DFT results

Calculations on silver(II) fluoride (space group Cmce) ((010) biaxial strain, ε = +1.5%) with HSE06+D3(BJ) yield a calculated band-gap energy of 0.00 eV. In experiments on unstrained AgF2 (alpha-AgF2, Pbca), the band gap is 2.2 eV (ceramic, spectroscopic ellipsometry). With optB88-vdW, we obtain for ZrNb2SiC4 (space group P3m1) a D(E) averaged from about 0.2 eV below to about 0.2 eV above EF of 0.219 states/eV per atom. Calculations on C4Cl3CoO4Si (space group R3) (-1.5% uniaxial strain along [11-20]) with CHGNet 0.3.0+D3(BJ) (machine-learned potential) yield a volume of 18.8 Å^3/atom. Calculations on FeB-type TiSi (space group Pnma) (+4.5% shear strain between [001] and [010]) with HSE12s yield a D(E) averaged from about 0.2 eV below to about 0.2 eV above EF of 0.214 states/eV per atom. Calculations on ordered Ba0.5Sr0.5ZrO3 (space group Imm2) with r2SCAN yield a volume of 14.4 Å^3/atom. With LDA, we obtain for La2TiN2S2 (space group I4/mmm) (remark: doubtful: the gap is so narrow that the bands may be inverted) a harmonic average of the effective mass of holes over crystal directions of 0.234 m_0. Calculations on Ta2W4C3N3 (space group P3m1) with r2SCAN yield a calculated band-gap energy of 0.00 eV. With rev-vdW-DF2, we obtain for Hf2VS2Se4 (space group Cm) (+1% biaxial strain in the (001) plane) a net spin moment of 0.13 μB per atom. Calculations on Ta3Mo5 (space group Imm2) with r²SCAN+rVV10 yield a calculated band-gap energy of 0.00 eV. Calculations on the barium molybdenum tungsten oxide BaMoWO6 (space group P312) with PBEsol yield a D(E) averaged from about 0.4 eV below to about 0.4 eV above EF of 0.386 states/eV per atom, a spin polarization P close to the Fermi level of 78.51 % and a maximum atom-resolved spin moment of 1.402 μB. Calculations on tetragonal strontium hafnate (under uniaxial strain of +1.5% in the [110] direction, other dimensions fixed) with r2SCAN yield a ΔE vs. the undeformed cell of 2.740 meV/atom and an axial stress under uniaxial loading (tensile positive) of 4.492 GPa. With r²SCAN+rVV10, we obtain for the zinc nickel bromide ZnNi2Br6 (space group P-31m) (constrained to the CdNi2Br6 lattice) (remark: doubtful) an electron effective mass m* of 1.87 m_0.